Ga$_2$AlP$_3$ [#156], neutral vacancy on the Ga sublattice (V$_{Ga}$) (site 1 of 2), simulation box of 24 atoms | PBE (remark: doubtful: the moment doesn't fit the electron count, so bands are partly filled on this k-mesh) | theoretical largest energy gap near the Fermi level: 1.287 eV | theoretical HOMO-LUMO gap: 0.000 eV
Si$_5$GeN$_8$ [#6], C substitutional on N (C$_{N}$) (site 8 of 8), C doping level: 12.5% | r²SCAN | theoretical largest energy gap near the Fermi level: 2.325 eV | theoretical HOMO-LUMO gap: 0.799 eV
MgCdPCl [#24] | PBE+D3 | theoretical largest energy gap near the Fermi level: 1.802 eV | theoretical HOMO-LUMO gap: 1.802 eV
Sc$_3$InN$_4$ [#139], Ti substitutional on Sc (Ti$_{Sc}$) (site 2 of 2), 1 in every 12 substituted | PBE | theoretical largest energy gap near the Fermi level: 0.582 eV | theoretical HOMO-LUMO gap: 0.000 eV
tetragonal HfO$_2$, Si substitutional on Hf (Si$_{Hf}$), biaxial ε$_∥$ = +3% on (001), 12.5% Si | PBE0@PBE | theoretical largest energy gap near the Fermi level: 6.466 eV | theoretical HOMO-LUMO gap: 6.466 eV; vs measured: undoped HfO2 (phase not stated): band gap = 5.5 eV
CrSiTe$_3$ [#148], neutral C at an interstitial site (C$_{i}$), simulation box of 30 atoms | LDA | theoretical largest energy gap near the Fermi level: 0.232 eV | theoretical HOMO-LUMO gap: 0.232 eV; vs measured: undoped CrSiTe3 (layered rhombohedral R-3): band gap = 0.4 eV (single crystal, 300 K, UV-visible absorption)
alpha-GeTe [#160] | LDA (remark: doubtful) | theoretical largest energy gap near the Fermi level: 0.769 eV | theoretical HOMO-LUMO gap: 0.769 eV; vs measured: optical gap = 0.5 eV
Ga$_{10}$Al$_2$SiAs$_{11}$ [#146] | BLYP+D3(BJ) | theoretical largest energy gap near the Fermi level: 0.308 eV | theoretical HOMO-LUMO gap: 0.000 eV
HfZrO$_4$ [#115], neutral vacancy on the Zr sublattice (V$_{Zr}$), simulation box of 24 atoms | HSE06@PBE | theoretical largest energy gap near the Fermi level: 3.218 eV | theoretical HOMO-LUMO gap: 1.542 eV | total magnetic moment per cell: 4 μ_B | maximum spin magnetic moment on a single atom: 0.407 μ_B
BaSrTi$_2$O$_6$ [#8], N substitutional on O (N$_{O}$) (site 4 of 4), N doping level: 8.33% | PBE | theoretical largest energy gap near the Fermi level: 1.277 eV | theoretical HOMO-LUMO gap: 0.000 eV; vs measured: Ba0.5Sr0.5TiO3 (alloy, Pm-3m): optical gap = 3.2 eV (film, spin-coated at 8000 rpm on Si, annealed at 850 C, Tauc plot from reflectance)
CdP2 [Pna21], neutral Cd vacancy, 24-atom cell | PBE+D3(BJ) | theoretical largest energy gap near the Fermi level: 1.273 eV | theoretical HOMO-LUMO gap: 0.000 eV; vs measured: undoped CdP2 (P43212): band gap = 2.06 eV (single crystal, 300 K)
GaAl$_5$N$_6$ [#8], neutral O at an interstitial site (O$_{i}$), simulation box of 36 atoms | HSE06@PBE | theoretical largest energy gap near the Fermi level: 4.766 eV | theoretical HOMO-LUMO gap: 4.766 eV
HfSiO$_4$ [#4], Fe substitutional on Si (Fe$_{Si}$) (site 1 of 2), 1 in every 4 substituted | PBEsol | theoretical largest energy gap near the Fermi level: 1.217 eV | theoretical HOMO-LUMO gap: 1.207 eV; vs measured: undoped HfSiO4 (amorphous): band gap = 6.0 eV
GaAlN$_2$ [#156] | HSE06@PBE | theoretical largest energy gap near the Fermi level: 4.224 eV | theoretical HOMO-LUMO gap: 4.224 eV
SnGe3Si2N8 [Pm], neutral Ge vacancy (site 3 of 3), 28-atom cell | PBEsol0 (remark: doubtful) | theoretical largest energy gap near the Fermi level: 1.660 eV
Ba$_3$ZrHf$_2$O$_9$ [#123] | PBE | theoretical largest energy gap near the Fermi level: 3.472 eV | theoretical HOMO-LUMO gap: 3.472 eV
MgBeZn$_4$Se$_6$ [#156], Ag substitutional on Zn (Ag$_{Zn}$) (site 1 of 4), 1 in every 12 substituted | PBEsol | theoretical largest energy gap near the Fermi level: 1.237 eV | theoretical HOMO-LUMO gap: 0.000 eV
WMo3Se8 [P-6m2], neutral Se vacancy (site 1 of 4), 36-atom cell | HSE06@PBE | theoretical largest energy gap near the Fermi level: 1.237 eV | theoretical HOMO-LUMO gap: 1.237 eV
Hf$_3$Si$_3$N$_8$ [#146] | PBEsol | theoretical largest energy gap near the Fermi level: 2.730 eV | theoretical HOMO-LUMO gap: 2.730 eV
Cd$_2$SeTe [#115], neutral vacancy on the Se sublattice (V$_{Se}$), simulation box of 32 atoms | LDA | theoretical largest energy gap near the Fermi level: 1.035 eV | theoretical HOMO-LUMO gap: 1.035 eV
InGaAl4As6 [P2, no. 3], Sb on the As site (SbAs) (next to 4 Al), 1 out of 12 | PBE0 | theoretical largest energy gap near the Fermi level: 2.535 eV | theoretical HOMO-LUMO gap: 2.535 eV
alpha-cristobalite SiO$_2$ | SCAN | theoretical largest energy gap near the Fermi level: 6.094 eV | theoretical HOMO-LUMO gap: 6.094 eV; vs measured: SiO2 (quartz, P3121): band gap = 9.0 eV (approximate)
HP3-SiS$_2$ | PBEsol0 | theoretical largest energy gap near the Fermi level: 4.841 eV | theoretical HOMO-LUMO gap: 4.841 eV
GaSc$_2$N$_3$ [#156], neutral Ga antisite on the Sc site (Ga$_{Sc}$) (site 2 of 4), simulation box of 36 atoms | HSE06 | theoretical largest energy gap near the Fermi level: 3.255 eV | theoretical HOMO-LUMO gap: 3.255 eV
C [#206], substitutional Sn atom (Sn$_{C}$), 1 in every 32 substituted | GFN1-xTB (tight binding) | theoretical largest energy gap near the Fermi level: 2.051 eV | theoretical HOMO-LUMO gap: 2.051 eV; vs measured: undoped C (diamond, Fd-3m): band gap = 5.3 eV (298 K)
MgBe4SSe4 [Imm2] | r2SCAN+D3(BJ) | theoretical largest energy gap near the Fermi level: 2.985 eV | theoretical HOMO-LUMO gap: 2.985 eV
GeSi$_2$N$_4$ [#11], C substitutional on N (C$_{N}$) (site 3 of 4), 1 in every 16 substituted | HSE06@PBE | theoretical largest energy gap near the Fermi level: 2.613 eV | theoretical HOMO-LUMO gap: 2.071 eV | total magnetic moment per cell: 1 μ_B | maximum spin magnetic moment on a single atom: 0.232 μ_B
GeSi$_3$O$_8$ [#65] | HSE06@PBE | theoretical largest energy gap near the Fermi level: 5.935 eV | theoretical HOMO-LUMO gap: 5.935 eV
MgS [#186], Hg substitutional on Mg (Hg$_{Mg}$) (site 2 of 2), 1 in every 16 substituted | LDA | theoretical largest energy gap near the Fermi level: 2.542 eV | theoretical HOMO-LUMO gap: 2.542 eV
SnSi3C4 [P-43m], P substituting for Si, 1 in 12 | PBE | theoretical largest energy gap near the Fermi level: 1.670 eV | theoretical HOMO-LUMO gap: 0.000 eV
GeSiO$_4$ [#65], Ag substitutional on Si (Ag$_{Si}$), 1 in every 4 substituted | HSEsol (remark: doubtful: a missing or small moment may come from starting with too little spin, or none) | theoretical largest energy gap near the Fermi level: 1.979 eV | theoretical HOMO-LUMO gap: 0.000 eV | total magnetic moment per cell: 0.000 μ_B | maximum spin magnetic moment on a single atom: 0.000 μ_B
chalcostibite CuSbS$_2$, Zn substitutional on Cu (Zn$_{Cu}$), Zn doping level: 12.5% | PBE | theoretical largest energy gap near the Fermi level: 0.651 eV | theoretical HOMO-LUMO gap: 0.000 eV; vs measured: CuSbS2 (Pnma): band gap = 1.5 eV (direct, p-type)